First-principles data

Task: estimate the r2SCAN meta-GGA result for K₂CaH₃F (Immm) (+1% biaxial strain in the (001) plane) (remark: without LO-TO splitting).
Answer: maximum zone-center phonon frequency (no LO-TO splitting) 1234 cm⁻¹

Task: estimate the HSE06 hybrid DFT result for Mn2CoZn (P4mm) (remark: without LO-TO splitting).
Answer: maximum zone-center phonon frequency (no LO-TO splitting) 231 cm⁻¹

Q: What does r2SCAN+SOC give for RuGe₂ (C2/m) (at 10 GPa)?
A: The volume per atom is 14.7 Å3/atom.

Task: estimate the DFT-LDA result for NbCu₂ (I4/mmm) (on the lattice of NbNi2).
Answer: calculated band gap 0.00 eV

Q: What does optB88-vdW give for TaRu₅Si₄ (P4/mmm) (+1.5% biaxial strain in the (110) plane)?
A: The volume per atom is 13.6 Å3/atom.

Task: estimate the r2SCAN+D4 result for BaMg2As2O8 (R-3).
Answer: εs 9.6

Task: estimate the r2SCAN+SOC result for MgHfAu₄Zn₂ (P4/mmm).
Answer: density of states within about 0.2 eV of the Fermi energy 0.355 states/eV per atom

Q: What does rev-vdW-DF2 give for HfO2 (P-3m1) (remark: without LO-TO splitting)?
A: The maximum zone-center phonon frequency (no LO-TO splitting) is 555 cm⁻¹.
Experimentally, HfO2 (P21/c) has a highest zone-centre phonon of 773 cm⁻¹ (Raman scattering).

Q: What does PET-OMAD-S (machine-learned potential) give for Ba₂Nb₂O₇ (C2/m)?
A: The modulus of rigidity (Hill average) is 16.18 GPa, the Young's modulus E in the Hill approximation is 43.94 GPa, the Hill-averaged Poisson ratio is 0.357, the longitudinal wave velocity of the polycrystalline aggregate is 4.120 km/s, the shear sound speed (polycrystalline) is 1.940 km/s and the Debye characteristic temperature from elastic data is 239.1 K.

Q: What does DFT-LDA give for Rb₄IrO₄ (C2/m)?
A: The volume per atom is 19.6 Å3/atom.

Task: estimate the TM result for Ti₃RuCN₃ (Pmm2).
Answer: density of states within about 0.2 eV of the Fermi energy 0.301 states/eV per atom

Q: What does GFN1-xTB (tight binding) give for AlB₄N₅ (R3m) (-1% biaxial strain in the (0001) plane)?
A: The volume per atom is 6.8 Å3/atom.

Task: estimate the r2SCAN meta-GGA result for Lu₃AlC₂F₄ (Cm) (remark: without LO-TO splitting).
Answer: maximum zone-center phonon frequency (no LO-TO splitting) 672 cm⁻¹

Task: estimate the r2SCAN meta-GGA result for Ta₂NiIrPt₂Zn₂ (C222).
Answer: maximum first-shell bond length around platinum 2.815 angstrom

Q: What does DFT (PBEsol) give for CaMgSe₂ (R3̄m) (remark: without LO-TO splitting)?
A: The maximum zone-center phonon frequency (no LO-TO splitting) is 285 cm⁻¹.

Task: estimate the EAM (force field) result for Pt₂CuAl₂ (P3m1).
Answer: volume per atom 15.5 Å3/atom

Q: What does HSE06 hybrid DFT give for TaPt₃ (P4/mmm) (remark: without LO-TO splitting)?
A: The maximum zone-center phonon frequency (no LO-TO splitting) is 195 cm⁻¹.

Task: estimate the vdW-DF3-opt2 result for HfBe2 (P6/mmm).
Answer: calculated band gap 0.00 eV

Q: What does GW (G0W0@r2SCAN) give for KMg₄Sb₃ (R3̄m) (+1% biaxial strain in the (0001) plane)?
A: The calculated smallest direct gap is 1.697 eV.

Task: estimate the DFT (PBEsol) result for WC-type vanadium nitride.
Answer: product of resistivity and electron mean free path along the c direction 55.75 10⁻¹⁶ Ω m²

Task: estimate the r2SCAN meta-GGA result for BaSiCl5F (I4mm).
Answer: largest normal-mode wavenumber at the simulation cell's Brillouin-zone center 663.7 cm⁻¹

Task: estimate the HSE06 hybrid DFT result for IrPt₄ (I4/m) (+2% uniaxial strain along [110], other dimensions held).
Answer: calculated band gap 0.00 eV

Task: estimate the HSE06 hybrid DFT result for AgBr₃ (R3̄m) (remark: without LO-TO splitting).
Answer: maximum zone-center phonon frequency (no LO-TO splitting) 185 cm⁻¹

Task: estimate the r2SCAN+rVV10 result for TaNiGe (P6̄m2).
Answer: density of states within about 0.2 eV of the Fermi energy 0.563 states/eV per atom and average Fermi velocity 2.459 10⁵ m/s